Computed values

Crystal	Symmetry	Case	Functional	Result	experimental value
Fe2Ni3	R-3m	+1.5% biaxial strain in the (0001) plane, other dimensions held	MACE-MPA-0 (machine-learned potential)	strain energy per atom 6.499 meV/atom; average in-plane stress (tensile positive) 5.837 GPa	-
Cs2FBr	No. 166	-	r2SCAN	computed minimum direct energy gap 4.974 eV	-
MoTiW2Se8	No. 25	-	r2SCAN+rVV10	density of electronic states g(E) within roughly 0.4 eV on either side of the Fermi level 0.245 states/eV per atom	-
CuFeLi2O4	No. 119	-	PBEsol	length of lattice vector a 4.030 Å; lattice parameter c 8.284 Å; mass per unit volume 4.870 g/cm3; nearest-neighbor distance averaged over all atoms 1.945 Å; minimum distance from Fe to its nearest neighbors 1.837 Å; distance from iron to the furthest atom in its first coordination sphere 2.016 Å	-
Bi2Mg2Ba	No. 164	-	GW (G0W0 from PBE)	computed band-gap energy 1.06 eV	-
ordered In0.4Ga0.4Al0.2P	No. 160	-	HSE06	computed minimum direct energy gap 1.823 eV	-
TiCrO2Br2	Pmm2	on the lattice of TiCrO2Cl2	rVV10	nearest-neighbor distance averaged over all atoms 2.157 Å; avg. NN distance at the Br site (2 neighbors) 2.495 Å	-
MoPtTe4	No. 10	-	rev-vdW-DF2	density of electronic states g(E) within roughly 0.2 eV on either side of the Fermi level 0.688 states/eV per atom	-
ordered Ta0.2Nb0.8N	No. 187	under uniaxial strain of +2% in the [11-20] direction, other dimensions fixed	r2SCAN	computed band-gap energy 0.00 eV	-
Pd2GeSi	P21	-	PET-OMat-S (machine-learned potential)	minimum optical phonon frequency ω_min at the Γ point (imaginary modes negative) 63.42 cm-1	-
CO2	No. 155	-	PET-OMAD-S (machine-learned potential)	volume 9.2 Å3/atom	CO2 (Pa-3): volume 14.82 Å³/atom (150 K, diffraction)
AlScO3	No. 146	-1% isotropic strain within the (0001) plane	PBEsol	volume 9.9 Å3/atom	unstrained AlScO3 (Pnma): volume 9.30 Å³/atom (283 K, diffraction)